Q: What does r²SCAN give for a (100) slab of Sc4YN5 (C2/m) (18.8 Å thick film)?
A: The surface energy γ is 3.12 J/m2.

Task: estimate the PBE result for a neutral native O interstitial (O_i) in Cr2V2O7 (C2/m) (33-atom simulation cell).
Answer: theoretical electronic gap between occupied and empty levels 0.000 eV

Task: estimate the PBE result for BiSbP2O10 (P-1).
Answer: ρ 4.808 g/cc, average distance from each atom to its closest neighbor 1.679 Å, length of lattice vector a 5.355 Å, unit-cell edge length b 5.558 Å, unit-cell edge length c 7.284 Å and mean P–neighbor distance (4 nearest neighbors) 1.562 Å

Task: estimate the r²SCAN result for the (001) surface of NbPS (Immm) (18.0 Å film).
Answer: surface energy γ 1.34 J/m2

Task: estimate the HSE06 result for the (11-20) surface of GaAlSb2 (R3m) (8.8 Å film).
Answer: electron affinity 3.77 eV

Task: estimate the CHGNet 0.3.0 (machine-learned potential) result for TiVMo2O8 (P-1) (remark: doubtful: it relaxed to a cell whose proportions differ from the given one's by over 8%).
Answer: mean atomic volume 11.4 Å³ per atom

Q: What does PET-OMat-S (machine-learned potential) give for a sheet of Mo3WS8?
A: The heat of formation is -0.88 eV atom⁻¹.

Q: What does EAM (force field) give for the (111) surface of Ag3Pd (Pm-3m) (9.4 Å film)?
A: The surface energy γ is 1.03 J/m2.

Task: estimate the PBE result for Co3Cu2 (C2/m) (remark: doubtful: it includes the strain energy of another functional's geometry).
Answer: heat of formation 0.16 eV atom⁻¹

Task: estimate the PBE result for a (0001)-cut slab of Co (slab thickness of about 8 Å).
Answer: WF 5.00 eV

Q: What does MACE-MPA-0 (machine-learned potential) give for a (010) slab of Ti2SiGe (C2/m) (3.7 Å thick film) (remark: doubtful)?
A: The surface energy γ is 1.59 J/m2.

Q: What does rev-vdW-DF2 give for a free-standing 2D crystal of PbBr2 (P-3m1) (2-layer)?
A: The average distance from each atom to its closest neighbor is 3.057 Å, the geometric thickness (center to center of the outermost atoms) is 9.761 Å and the average interlayer spacing is 6.362 Å.

Task: estimate the PET-OMat-S (machine-learned potential) result for ZrTiPt2Si4 (Pm).
Answer: Voigt–Reuss–Hill shear modulus 32.12 GPa, isotropic Young's modulus in the Voigt–Reuss–Hill (VRH) scheme 89.67 GPa and Poisson's ratio (Voigt–Reuss–Hill average) 0.396

Q: What does PBEsol give for a (100) slab of MgPb (C2/m) (16.4 Å thick film) (remark: doubtful)?
A: The D(E) averaged from about 0.2 eV below to about 0.2 eV above E_F is 0.414 states/eV per atom.

Q: What does PBE give for a (001) slab of GeSi3O8 (Immm) (9.2 Å thick film)?
A: The surface energy γ is 1.04 J/m2.

Task: estimate the PBE result for LiPdO6Cl (P312).
Answer: length of lattice vector a 4.877 Å and unit-cell edge length c 4.726 Å

Q: What does WC give for In2GaP2As (P3m1)?
A: The theoretical electronic gap between occupied and empty levels is 0.107 eV.

Task: estimate the PBE result for Cu-site Ag (AgCu) in tetra-auricupride (AuCu) (on 1 of 16 sublattice sites).
Answer: ΔE_sub 0.20 eV

Q: What does r²SCAN give for AgAuCu2Al8 (C222) (remark: doubtful: the cell and its end members may not have kept one structure)?
A: The ΔE_mix vs. Cmme AuCuAl4 and Cmme AgCuAl4 is -4.621 meV per atom.

As measured, InAs0.50Sb0.50 (alloy, zinc blende, F-43m) has a band gap of 0.11 eV (film, 5 K, magneto-infrared transmission).
Task: estimate the HSE06 result for a (11-20) slab of In2AsSb (P3m1) (6.8 Å thick film).
Answer: theoretical direct band gap 1.576 eV

Q: What does PBEsol give for La-site Ba (BaLa) in Mg2LaTaO6 (R-3) (on 1 of 4 sublattice sites) (remark: doubtful)?
A: The ΔE_sub is 4.49 eV.

Task: estimate the PBEsol result for a (110) slab of MnCoSb4 (P2/m) (8.6 Å thick film).
Answer: WF 4.60 eV

Q: What does r²SCAN give for W2S3Se (P3m1) (+1% biaxial strain in the (0001) plane)?
A: The theoretical widest band gap in the vicinity of the Fermi level is 0.840 eV and the theoretical electronic gap between occupied and empty levels is 0.840 eV.

Q: What does SCAN give for a free-standing 2D crystal of 1T-TiSe2 (P-3m1) (4-layer)?
A: The WF is 5.48 eV.